Formula  Space group  Case  Theory  Remark  Result  expt.
silver lithium oxide (AgLi$_7$O$_4$)  No. 8  -  HSEsol  -  calculated band gap 3.60 eV  -
TiCuPtAl intermetallic  No. 99  -  GGA-PBEsol  -  lowest optical phonon at the zone centre (negative if imaginary) 111.2 cm⁻¹  -
ZnSnPAs  No. 24  -  GGA-PBE  -  formation energy -0.19 eV/atom  -
GeSb$_2$S$_4$  No. 160  -  MS2  -  calculated smallest direct gap 0.202 eV  -
CdScS$_2$Cl  No. 10  -  GGA-PBE  -  mean electron effective mass 0.30 m_e  -
ordered Sn$_{0.25}$Ge$_{0.75}$  No. 164  -0.8% biaxial strain in the (0001) plane  DFT-LDA  without LO-TO splitting  highest zone-center phonon frequency 281 cm-1  -
petedunnite (CaZnSi$_2$O$_6$)  No. 15  +0.75% shear strain between [100] and [010]  PET-OMat-S (machine-learned potential)  -  energy relative to the unstrained cell 0.095 meV/atom; shear stress 0.332 GPa  -
Ag  No. 229  -  GGA-PBE  -  volume 18.0 Å³/atom  Ag (Fm-3m): volume 16.87 Å³/atom (diffraction)
ordered Cu$_2$Ge$_{0.5}$Si$_{0.5}$O$_4$  No. 82  -  SevenNet-0 (machine-learned potential)  doubtful: it relaxed to a cell whose proportions differ from the given one's by over 8%  lowest optical phonon at the zone centre (negative if imaginary) 53.67 cm⁻¹  -
ordered AlP$_{0.5}$As$_{0.25}$Sb$_{0.25}$  No. 111  -  revPBE  -  calculated band gap 0.64 eV  -
Pb$_3$Ge$_8$C  No. 6  -  DFT-LDA  -  density 7.095 g/cm³; mean distance to the nearest neighbour 2.369 Å; lattice constant a 7.362 Å; lattice constant b 3.993 Å; lattice constant c 9.755 Å; β of the conventional cell 97.63 °  -
sodium lanthanum titanium oxide (NaLaTi$_2$O$_6$)  No. 121  +2.4% biaxial strain in the (100) plane, other dimensions held  GGA-PBE  -  calculated band gap 1.95 eV  -